Compound, Symmetry, System, Method, Computed E_gap [eV], expt.
skippenite (Bi2Se2Te), -, "isolated sheet, thickness of 3 layers", RPBE+D3, 0.67, "bulk Bi2Se2Te (alloy, R-3m): band gap 0.25 eV (ARPES at 10-80 K)"
(11-20) rhombohedral TiHfC2 surface, "R-3m, No. 166", 6.4 Å slab, PBE, 0.00, -
Lu2Si2O7, C2/m, "(110) surface, 16.0 Å film", BLYP, 4.13, "bulk Lu2Si2O7 (C2/m): optical gap 7.15 eV (10 K, exciton peak in synchrotron VUV luminescence excitation)"
(001) C49 titanium disilicide surface, -, 12.5 Å slab, PBE, 0.00, "bulk TiSi2 (C49, Cmcm): band gap 0 eV (metallic, no gap)"
triclinic GeHfSiO6, "P1, No. 1", -, PBEsol, 4.45, -
Ba2Sr2HfZr3O12, P-1, -, HSE06, 5.03, -
(001) B1 indium(III) arsenide surface, -, 11.3 Å slab, rSCAN, 0.00, "bulk InAs (zinc blende, F-43m): band gap 0.42 eV"
2H-WSSe, "P63mc, No. 186", "isolated sheet, number of layers: 1", HSE06@PBE, 2.37, "WSSe (P3m1): optical gap 1.84 eV (film, 1 layer, photoluminescence band centre)"
(010) monoclinic TiWTa4C6 surface, "C2/m, No. 12", 4.7 Å slab, PBE, 0.00, -
(11-20) hexagonal AgCo surface, "P-6m2, No. 187", 9.3 Å slab, r²SCAN, 0.00, -
(111) L12 Pt3Pd surface, -, 9.1 Å slab, PBE, 0.00, -
monoclinic AlGa3P3As, "Cm, No. 8", -, LDA, 1.39, -